Computed values

crystal, space group, system, theory, remark, result, experiment
Al6As3GaP4, "R3m, rhombohedral", -, hybrid DFT (HSE06), -, theoretical widest gap near the Fermi level 2.035 eV; theoretical gap between filled and empty levels 2.035 eV, -
AlCa2Ga3Ir4, "P-4m2, tetragonal", "neutral V_Ga center (4-fold site), 30-atom cell", DFT-PBEsol, -, density of states within about 0.4 eV of the Fermi level 0.516 states/eV per atom, -
MgO2Zn(1 0 0) surface, "Pna21, orthorhombic", 8.5 Å film, BEEF-vdW, -, theoretical smallest direct gap 2.102 eV, "MgO2Zn (alloy, P63mc): band gap = 4.5 eV (film)"
Au2Pd6Pt(0 0 1) surface, "C2/m, monoclinic", 15.8 Å film, r2SCAN+SOC, -, work function 5.16 eV, -
Co2IrSc4, "R-3m, rhombohedral", "neutral Ir_Sc center (11-fold site), 28-atom cell, from the pure elements", TM, doubtful: it includes the strain energy of another functional's geometry, formation energy 0.28 eV, -
RbBr, R3m, -, DSH, -, theoretical band gap 7.51 eV, "RbBr (rocksalt, Fm-3m): band gap = 7.4 eV"
GePtSb(0 1 0) surface, "P21/c, monoclinic", 6.4 Å film, SG4, -, work function 4.29 eV, -
NiPt4(1 1 0) surface, "I4/m, tetragonal", 8.6 Å film, DFT (r2SCAN), -, net magnetic moment 0.45 μB per atom, -
Cu6Zn5Ge, P2/m, "Co substituting for Cu (next to 4 Cu, 2 Ge and 6 Zn), 1 in 12", DFT (r2SCAN), "doubtful: the cells may differ in a second way, such as a distortion that only some of them made, so their differences needn't come from the stated change", density of states within about 0.4 eV of the Fermi level 0.270 states/eV per atom, -
cobaltic chloride, "R-3, rhombohedral", "2D sheet, 3 layers", DFT (LDA), -, theoretical band gap 0.91 eV, -
AlGa3Sr2, "P-6m2, hexagonal", "Sn_Ga center (site 2 of 3), 1 in 12", DFT (r2SCAN), -, density of states within about 0.4 eV of the Fermi level 0.380 states/eV per atom, -
HgS3Zn2, "R3m, rhombohedral", -, hybrid DFT (HSE06), -, lattice constant a 3.940 Å; lattice constant c 29.27 Å; density 5.413 g/cm³; mean distance to the nearest neighbour 2.380 Å; shortest distance between two atoms 2.336 Å, -